According to LDA (VWN), the (111) surface of fcc Au (7.2 Å film) has a theoretical VBM–CBM gap of 0.0 eV. In experiments on bulk Au (Fm-3m), the band gap is 0 eV (a metal, no gap).

According to GGA-PBE, the (11-20) surface of LaYO3 (space group P3m1) (5.7 Å film) has an average nearest-neighbor distance of 2.198 Å, a height difference between the highest and lowest nuclei in the film of 4.379 Å and a min. internuclear distance of 2.078 Å.

According to PET-OMat-S+D3(BJ) (machine-learned potential), Bi4Se5Te (space group No. 12) has an average volume per atom of 29 Å3/atom.

At the GGA-PBEsol level, Mn2CoCuAl4 (space group No. 47) shows a theoretical VBM–CBM gap of 0.0 eV.

At the HSE06@PBE level, the (110) surface of zinc-blende CdTe (space group No. 216) (13.8 Å film) shows an ionization potential (IP) of 5.6 eV. In experiments on it, the ionisation energy is 5.8 eV ((110) face).

At the HSE06 level, the (110) surface of InAlN2 (space group I-42d) (6.6 Å film) shows a theoretical Eg (direct) of 2.526 eV. In the lab, Al0.5In0.5N (alloy, wurtzite, P63mc) shows an optical gap of 2.56 eV (film, sputtered on sapphire, degenerate n-type 10^20-10^21 cm-3, Burstein-Moss shifted).

According to LDA, RbLaF4 (space group No. 166) has an E_f of -3.9 eV/atom.

According to PW91, the (0001) surface of In2S3 (space group R-3c) (8.7 Å film) (remark: doubtful: it includes the strain energy of another functional's geometry) has a specific surface energy of 0.0 J/m2.

According to GGA-PBE, a neutral Ge-on-Si antisite in GeSiCSn (space group P3m1) (36-atom cell, from the pure elements) has an E_f of 0.4 eV.

At the LDA level, zirconium substituting for titanium in TiSi (space group No. 65) (12.5% Zr) shows a density of states N(E) averaged over approximately EF ± 0.4 eV of 0.577 states/eV per atom.

According to GGA-PBEsol, Cs4Sn3PbI12 (space group No. 229) has an E_f of -1.1 eV/atom.

According to r2SCAN+D3(BJ), Br substituting for S in Janus SnSSe (space group P3m1) (1 in 9) has a lattice parameter a of 3.763 Å, a unit-cell parameter c of 6.202 Å, an average nearest-neighbor distance at the 3-coordinate dopant site of 2.897 Å and a volume change per atom of 2.958 %.

According to GGA-PBEsol, Zn4TeSeS2 (space group No. 111) has a volumetric mass density of 5.006 g/cc, an average nearest-neighbor distance of 2.396 Å, a lattice parameter a of 5.612 Å, a unit-cell parameter c of 5.606 Å, an average distance from Te to its 4 nearest neighbors of 2.558 Å and an average distance from S to its 4 nearest neighbors of 2.360 Å.

At the PET-OMat-S (machine-learned potential) level, antimony substituting for germanium (site 2 of 3) in Ge3Si3N8 (space group No. 6) (1 in 6) shows a substitutional energy of 3.4 eV.

According to MS2, a neutral platinum-on-indium antisite (7-fold site) in Pt3In7 (space group No. 229) (40-atom cell) has a density of states N(E) averaged over approximately EF ± 0.4 eV of 0.333 states/eV per atom.

At the vdW-DF level, Li3Ag2F5 (space group No. 71) shows an E_f of -2.3 eV/atom.

At the PBE+D3(BJ) level, a two-dimensional structure of Hf4S3Se5 (space group No. 8) (1 layer) shows an electron affinity χ of 5.0 eV.

At the PBE+D3(BJ) level, the neutral copper interstitial in GaS (space group No. 166) (28-atom cell, S-rich) shows an E_f of 2.1 eV.

According to HSE06@PBE, wurtzite GaAs (space group No. 186) has a theoretical VBM–CBM gap of 1.1 eV. In the lab, GaAs (zincblende, F-43m) shows a band gap of 1.42 eV (297 K, earlier measurement quoted from literature).

At the GGA-PBE level, the (0001) surface of hexagonal close-packed Ni (8.2 Å film) shows a net magnetic moment μ of 0.6 μB/atom.

At the PBE+D3(BJ) level, TiSn2S6 (space group No. 164) shows a theoretical widest band gap in the vicinity of the Fermi level of 0.399 eV and a theoretical ε(lowest unoccupied) − ε(highest occupied) of 0.399 eV.

According to Stillinger-Weber (force field), Hg2ZnTeS2 (space group No. 44) has a Voigt–Reuss–Hill shear modulus of 24.15 GPa, a modulus of elasticity (Hill average) of 64.57 GPa, a max. Γ phonon freq. (computed cell) of 414.1 1/cm, a Hg2ZnTe3–Hg2ZnS3 mixing energy (Imm2 endmembers as reference) of 19.93 meV per atom, a polycrystalline Poisson's ratio ν (Hill average) of 0.337 and a vL (polycrystal) of 3.743 km s⁻¹.

According to GGA-PBE, the (010) surface of CoTe2 (space group No. 58) (12.4 Å film) has an electron work function of 4.7 eV.

At the MACE-MPA-0 (machine-learned potential) level, a neutral Te vacancy (site 2 of 2) in Mg5Se2Te3 (space group C2/m) (40-atom cell, from the pure elements) shows an E_f of 2.3 eV.